r2SCAN+rVV10 run on MgBeTe2 (space group P-4m2) finished: atomic volume = 27.6 Å^3/atom
DFT-r2SCAN run on Pb2SiS4 (space group P21/c) finished: atomic volume = 25.9 Å^3/atom; vs measured: volume 24.43 Å³/atom (diffraction)
DFT-r2SCAN run on NaBe2GaCl6 (space group C2/c) finished: atomic volume = 22.7 Å^3/atom
DFT-r2SCAN run on Rb2LaAtO6 (space group R-3m) finished: atomic volume = 19.0 Å^3/atom
r2SCAN+U run on Ra3Mn2IrO9 (space group R-3m) finished: atomic volume = 14.4 Å^3/atom
DFT-r2SCAN run on Dy5Tl3 (space group P6_3/mcm) finished: atomic volume = 28.8 Å^3/atom
r2SCAN+U run on Ba2CeNiO5 (space group Cmc2_1) finished: atomic volume = 16.7 Å^3/atom
DFT-r2SCAN run on Na2BeGeSe4 (space group I-4) finished: atomic volume = 24.2 Å^3/atom
DFT-r2SCAN run on Pd3Sn2S2 (space group I2_13) finished: atomic volume = 19.9 Å^3/atom
DFT-r2SCAN run on Y2Pd4Au3 (space group C2/m) finished: atomic volume = 18.5 Å^3/atom
DFT-r2SCAN run on LiCu2O3 (space group Pmmn) finished: atomic volume = 9.6 Å^3/atom
r2SCAN+rVV10 run on K2Ag2SnTe4 (space group Fmm2) finished: atomic volume = 31.6 Å^3/atom
DFT-r2SCAN run on Sr2YPdO6 (space group Fm-3m) finished: atomic volume = 13.8 Å^3/atom
DFT-r2SCAN run on Pm6TeO12 (space group R-3) finished: atomic volume = 14.9 Å^3/atom
DFT-r2SCAN run on CuMnHfS4 (space group Imma) finished: atomic volume = 19.1 Å^3/atom
DFT-r2SCAN run on Ti2VAg (space group P4/mmm) finished: atomic volume = 16.4 Å^3/atom
DFT-r2SCAN run on Zr5Bi2 (space group C2/c) finished: atomic volume = 23.5 Å^3/atom
DFT-r2SCAN run on U2Sn2S7 (space group Imm2) finished: atomic volume = 22.0 Å^3/atom
r2SCAN+rVV10 run on Cs2NaGeAs2 (space group Ibam) finished: atomic volume = 31.4 Å^3/atom
DFT-r2SCAN run on K2NiNp3O12 (space group C2/m) finished: atomic volume = 17.1 Å^3/atom
r2SCAN+U run on CaAgMnCl6 (space group P-31c) finished: atomic volume = 24.1 Å^3/atom
DFT-r2SCAN run on YBS3 (space group P21/c) finished: atomic volume = 19.4 Å^3/atom
DFT-r2SCAN run on La2Ag3Zn4Al (space group P-4m2) finished: atomic volume = 20.8 Å^3/atom
DFT-r2SCAN run on Na3PaS4 (space group P2/c) finished: atomic volume = 23.1 Å^3/atom
r2SCAN+U+rVV10 run on Cs2WCl4F2 (space group C2/m) finished: atomic volume = 26.4 Å^3/atom
DFT-r2SCAN run on 6H-perovskite Ba3TiIr2O9 finished: atomic volume = 13.4 Å^3/atom
r2SCAN+rVV10 run on Na2MnNpTe4 (space group P2/m) finished: atomic volume = 30.0 Å^3/atom
DFT-r2SCAN run on FeCoGa (space group I4mm) finished: atomic volume = 12.1 Å^3/atom
r2SCAN+rVV10 run on P4O7S (space group P-1) finished: atomic volume = 15.0 Å^3/atom
r2SCAN+U run on SrW8O24 (space group I-42m) finished: atomic volume = 13.6 Å^3/atom
r2SCAN+rVV10 run on C5H6LiN3O3 (space group P21/c) finished: atomic volume = 8.5 Å^3/atom
r2SCAN+U+rVV10 run on RbSrVCl6 (space group P312) finished: atomic volume = 31.5 Å^3/atom